{"compound": "GeBi2S4", "space_group": "R-3m", "method": "LDA", "remark": "doubtful: it relaxed to a cell whose proportions differ from the given one's by over 8%", "formation energy [eV/atom]": -0.14}
{"compound": "GaAl4As5", "space_group": "R3m", "method": "PBEsol", "lattice parameter a [Å]": 4.015, "c [Å]": 49.16, "density [g cm⁻³]": 4.008, "average nearest-neighbour interatomic distance [Å]": 2.458, "d_min(As–first shell) [Å]": 2.454, "maximum distance from As to its first-shell neighbors [Å]": 2.462}
{"compound": "wurtzite chromium(II) selenide", "method": "LDA", "remark": "doubtful: it includes the strain energy of another functional's geometry", "formation energy [eV/atom]": 0.06}
{"compound": "GaAl7As8", "space_group": "C2/m", "system": "-2.25% uniaxial strain along [100], other dimensions held", "method": "PBEsol", "D(E) averaged from about 0.4 eV below to about 0.4 eV above EF [states/eV per atom]": 0.217, "strain energy Es [meV atom⁻¹]": 5.103, "uniaxial stress (+ tensile, − compressive) [GPa]": -4.063}
{"compound": "Ga4Sb3As", "space_group": "P3m1", "method": "HSE06+D3(BJ)", "calculated electronic band gap [eV]": 0.00, "observed": "GaAs0.25Sb0.75 (alloy, F-43m): band gap 0.68 eV (polycrystal, 300 K, optical)"}
{"compound": "ScGe2SbTe5", "space_group": "P3m1", "system": "+1.5% biaxial strain in the (0001) plane", "method": "HSEsol", "calculated electronic band gap [eV]": 0.61}
{"compound": "SiC2 (silicon dicarbide)", "space_group": "P-3m1", "system": "-0.5% biaxial strain in the (0001) plane", "method": "r2SCAN", "volume [A^3/atom]": 9.1}
{"compound": "MAX-phase Ta2GaC", "system": "+1% uniaxial strain along [0001]", "method": "PBE", "lattice parameter a [Å]": 3.111, "c [Å]": 13.76, "density [g cm⁻³]": 12.77, "average nearest-neighbour interatomic distance [Å]": 2.348, "d_min(C–first shell) [Å]": 2.184, "maximum distance from C to its first-shell neighbors [Å]": 2.184, "observed": "unstrained Ta2GaC (P63/mmc): a = 3.104, c = 13.57 Å (cell quoted from ICSD 617926), density 13.05 g/cm³ (theoretical density from lattice parameters)"}
{"compound": "HfSiO4 (hafnium orthosilicate)", "space_group": "Pmc2_1", "method": "PBE", "volume [A^3/atom]": 17.2, "observed": "HfSiO4 (I41/amd): volume 10.73 Å³/atom (diffraction)"}
{"compound": "GaBP2", "space_group": "P-4m2", "method": "r2SCAN", "wavenumber of the lowest-lying optical phonon at the Brillouin zone centre (negative if imaginary) [cm-1]": 176.6}
{"compound": "K2TiMoO6", "space_group": "P4/mmm", "system": "at 5 GPa", "method": "PBEsol", "calculated electronic band gap [eV]": 0.00}
{"compound": "LaRhGe3", "space_group": "I4mm", "system": "-2.4% biaxial strain in the (110) plane", "method": "r2SCAN", "lattice parameter a [Å]": 4.435, "c [Å]": 9.837, "density [g cm⁻³]": 7.898, "average nearest-neighbour interatomic distance [Å]": 2.563, "d_min(Ge–first shell) [Å]": 2.384, "maximum distance from Ge to its first-shell neighbors [Å]": 2.693, "observed": "unstrained LaRhGe3 (I4mm): a = 4.42, c = 10.046 Å (300 K, neutron powder diffraction)"}